DFT results

Ba5Sr3Ca2Zn2 (Imm2) | DFT (PBEsol) | DOS near EF (about ±0.4 eV): 1.292 states/eV per atom
triclinic C6H6N2O2Te (P-1, triclinic), at 1.5 GPa | HSE06+D3(BJ) | theoretical minimum direct band gap: 2.946 eV
tetragonal CaMgGa2Al (I-4m2, tetragonal) | optB88-vdW | DOS near EF (about ±0.2 eV): 0.246 states/eV per atom
LaCu3Sb2 (P-3m1) | vdW-DF (remark: doubtful: it includes the strain energy of another functional's geometry) | ΔHf: -0.27 eV per atom
orthorhombic CrCl2 (Cmc2_1, orthorhombic) | rVV10 (remark: not the ground state) | polycrystalline shear modulus in the Voigt-Reuss-Hill approximation: 10.64 GPa | Hill-averaged Young's modulus: 27.56 GPa | Poisson's ratio from the Hill-averaged bulk and shear moduli: 0.295
hexagonal SnSiFe6Ge4 (P6/mmm, hexagonal) | DFT (PBEsol) (remark: doubtful) | DOS near EF (about ±0.4 eV): 0.919 states/eV per atom
monoclinic YP5 (P2_1/m, monoclinic), +1% uniaxial strain along [100] | hybrid DFT (HSE06) | volume per atom: 20.3 A^3/atom
trigonal Pb5HgSe3Te3 (P3m1, trigonal) | GFN1-xTB (tight binding) | bulk modulus B0: 90 GPa
rhombohedral Mg2AlTaO6 (R3, rhombohedral) | MACE-MPA-0 (machine-learned potential) (remark: without LO-TO splitting) | ω_max(Γ): 788 cm-1
C8H7AsO2 (P21) | HSE06+D3(BJ) | electron effective mass: 2.54 m₀
rhombohedral RuZn2Cu4 (R3m, rhombohedral) | PET-OMat-S (machine-learned potential) | polycrystalline shear modulus in the Voigt-Reuss-Hill approximation: 46.36 GPa | Hill-averaged Young's modulus: 124.7 GPa | elastic modulus C11: 224.4 GPa | elastic modulus C12: 107.4 GPa | elastic modulus C13: 85.04 GPa | elastic modulus C33: 209.0 GPa
rhombohedral ZnAl2Se4 (R-3m, rhombohedral), +2% biaxial strain in the (0001) plane | MACE-MPA-0+D3(BJ) (machine-learned potential) | volume per atom: 23.9 A^3/atom [experiment: unstrained ZnAl2Se4 (I-4): volume 23.58 Å³/atom (diffraction)]
Be3Hg3SeTe5 (P3m1) | PET-OMAD-S (machine-learned potential) | ΔHf: -0.20 eV per atom
IrPtNi2Al4 (I4mm), +3% uniaxial strain along [110] | hybrid DFT (HSE06) | theoretical band-gap energy: 0.00 eV
tetragonal ScPtCo2 (P4/mmm, tetragonal), spins up-up-down-down | HISS | DOS near EF (about ±0.4 eV): 0.284 states/eV per atom | max. atomic spin moment ms: 1.694 μ_B | ΔE with respect to the parallel-spin start: -41.27 meV per Co atom
PdPtFeTe6 (P312) | MS-B86bl | DOS near EF (about ±0.2 eV): 0.538 states/eV per atom | max. atomic spin moment ms: 0.017 μ_B
tetragonal V8Ge (I4/mmm, tetragonal), on the lattice of Mn8Ge | BEEF-vdW | DOS near EF (about ±0.2 eV): 1.104 states/eV per atom
alpha-WB (I41/amd), +1.5% uniaxial strain along [100] | DFT (r2SCAN) | DOS near EF (about ±0.2 eV): 0.281 states/eV per atom | energy relative to the unstrained structure: 3.040 meV atom⁻¹ | uniaxial stress (tension positive): 6.481 GPa
monoclinic C4H9NO4Se (Pc, monoclinic) | rVV10 | direction-averaged hole mass mh (harmonic mean): 2.252 m₀
monoclinic Cu2V2Se3S3 (Pm, monoclinic), +0.75% uniaxial strain along [001] | r2SCAN+D3(BJ) | unit-cell parameter a: 6.528 Å | b-axis length: 3.282 Å | c-axis lattice parameter: 8.944 Å | ρ: 5.243 g/cm^3 | mean NN distance: 2.361 Å | minimum first-shell distance around S: 2.305 Å
tetragonal ordered Ga0.8Al0.2As (I-4, tetragonal), +1.5% biaxial strain in the (001) plane | DFT (PBEsol) | volume per atom: 23.4 A^3/atom
hexagonal SrAu3Al2 (P6/mmm, hexagonal) | MS-PBEl (remark: doubtful) | DOS near EF (about ±0.2 eV): 0.346 states/eV per atom
hexagonal Na3Sc3Ga2N6 (P-6, hexagonal) | DFT (r2SCAN) | ΔHf: -0.72 eV per atom
rhombohedral Mg2AsBiO6 (R3, rhombohedral) | mBJ | electron effective mass: 0.85 m₀
In2BiP (P-4m2) | SevenNet-0+D3(BJ) (machine-learned potential) (remark: doubtful: it relaxed to a cell whose proportions differ from the given one's by over 8%) | bulk modulus B0: 41 GPa
Ca2GeO4 (I4/mmm), at 16 GPa | DFT (r2SCAN) | polycrystalline shear modulus in the Voigt-Reuss-Hill approximation: 117.5 GPa | Hill-averaged Young's modulus: 300.1 GPa | elastic modulus C11: 392.6 GPa | elastic modulus C12: 113.9 GPa | elastic modulus C13: 148.8 GPa
monoclinic ordered Ga0.5Al0.5N (C2/m, monoclinic) | DFT (r2SCAN) | electron effective mass: 0.33 m₀
cubic Co2AlSi (Fm-3m, cubic), spins alternating (110) planes | HSEsol | magnetization M: 0.00 μB per atom
cubic AgBC4N4 (P-43m, cubic), +0.8% biaxial strain in the (001) plane | DFT (PBEsol) | optical absorption threshold at 10 per micron: 4.181 eV | reflectance at 589 nm: 7.995 % | index of refraction at 589 nm: 1.788 | imaginary part of the refractive index at 589 nm: 0.000 | index of refraction at 193 nm: 2.071 | imaginary part of the refractive index at 193 nm: 0.127
La3In2Ga (P-3m1), +1.6% biaxial strain in the (11-20) plane, other dimensions held | DFT (PBEsol) | DOS near EF (about ±0.2 eV): 0.609 states/eV per atom | energy relative to the unstrained structure: 5.804 meV atom⁻¹ | average in-plane stress (σxx + σyy)/2 (tensile > 0): 1.980 GPa
tetragonal Au4Ge (I-42m, tetragonal) | DFT (r2SCAN) (remark: doubtful) | c-axis lattice parameter: 5.510 Å
tetragonal Ni3Fe (I4/mmm, tetragonal), on the lattice of Ni3Sn | DFT (PBEsol) | mean NN distance: 2.578 Å | ⟨d⟩ from the Fe site to its 12 NNs: 2.603 Å